When rhombohedral potassium niobate (R3m) (+3% shear, axes [11-20] and [1-100]) is calculated with SevenNet-l3i5 (machine-learned potential), the energy relative to the unstrained cell is 2.134 meV/atom and the shear stress is 1.671 GPa. When AgCu2Sn2 (P-6m2) is calculated with rVV10, the volume is 20.8 Å³/atom. We ran r2SCAN on full-Heusler FeCo₂Ge ([110] axis strained uniaxially by +2.4%) and found that its volume is 11.7 Å³/atom. When Mg2CdZnO4 (R-3m) (+3% uniaxial strain along [0001], other dimensions held) is calculated with PBEsol, the calculated smallest direct gap is 1.552 eV. When AgInGa₄S₄Se₄ (P-42m) is calculated with PBEsol, the electron effective mass is 0.14 m_e. When AlB2As2Sb (Imm2) is calculated with PBEsol, the formation energy is 0.16 eV/atom. We ran r2SCAN on GeSnSSe (Cm) (remark: doubtful: it relaxed to a cell whose proportions differ from the given one's by over 8%) and found that its formation energy is -0.34 eV/atom. Experiment gives unstrained InAs (F-43m) a volume of 27.79 Å³/atom (diffraction). We ran PBEsol on wurtzite indium arsenide (P6₃mc) ([11-20] axis strained uniaxially by +2%) and found that its volume is 28.3 Å³/atom. We ran HSE06 on SnGe₂Si₅ (Pmm2) and found that its calculated band gap is 0.89 eV. When VTaO₄ (F222) is calculated with HISS (remark: not the ground state; doubtful), the calculated band gap is 2.81 eV. We ran r²SCAN+D3(BJ) on HfSeH₂ (R-3m) (-3% biaxial strain parallel to (0001), zero out-of-plane strain) (remark: without LO-TO splitting) and found that its highest zone-center phonon is 1510 cm-1. When Pt₂IBr₃ (P1) (-3% biaxial strain parallel to (001), zero out-of-plane strain) is calculated with PBEsol (remark: without LO-TO splitting), the highest zone-center phonon is 244 cm-1. We ran vdW-DF3-opt1 on Zr2Ti2PbSb (I4mm) and found that its volume is 20.7 Å³/atom. Experiment gives BeO (P63mc) a band gap of 10.6 eV. We ran HSE06 on alpha-beryllium oxide and found that its calculated band gap is 9.59 eV. When unstrained SiC (F-43m) is measured, the electronic permittivity is 6.52. When unstrained SiC (hexagonal (synthetic moissanite), P63mc) is measured, the size of the birefringence is 0.043 (single crystal, at 589 nm). When unstrained SiC (moissanite, P63mc) is measured, the refractive index is 2.69 (single crystal). We ran r2SCAN on 27R-silicon carbide (+1.6% (0001) biaxial strain) and found that its lowest optical phonon at the zone centre (negative if imaginary) is 103.2 cm⁻¹, its mean electronic relative permittivity is 6.691, its long-wavelength refractive index (mean over directions) is 2.587 and its birefringence (extraordinary less ordinary index) is 0.018. We ran r²SCAN+D3(BJ) on Ca₂AsPS₆ (R3) (+0.5% (0001) biaxial strain) and found that its lowest optical phonon at the zone centre (negative if imaginary) is 40.68 cm⁻¹. We ran r2SCAN on NiIn2 (Fm-3m) (+1% biaxial strain in the (001) plane) and found that its lowest optical phonon at the zone centre (negative if imaginary) is 132.2 cm⁻¹. We ran MS2 on Zn₂SeTe (P4/mmm) and found that its volume is 20.5 Å³/atom. When AgZn₂InS₄ (I-42m) is calculated with SevenNet-0 (machine-learned potential), the lowest optical phonon at the zone centre (negative if imaginary) is 64.13 cm⁻¹. We ran LDA on MnRu (Pmma) and found that its density of states within about 0.4 eV of the Fermi level is 1.096 states/eV per atom. When In₆GaAs₃Sb₄ (Cm) (at 1 gigapascals) is calculated with CHGNet 0.3.0 (machine-learned potential), the volume is 31.3 Å³/atom. We ran HSE06 on MgZn₃Se₄ (P-43m) (remark: without LO-TO splitting) and found that its highest zone-center phonon is 298 cm-1. We ran r2SCAN on KCuS (Cmcm) and found that its formation energy is -0.87 eV/atom. When Nb₄Ru₂Mo₃ (P-3m1) is calculated with HSE06, the calculated band gap is 0.00 eV.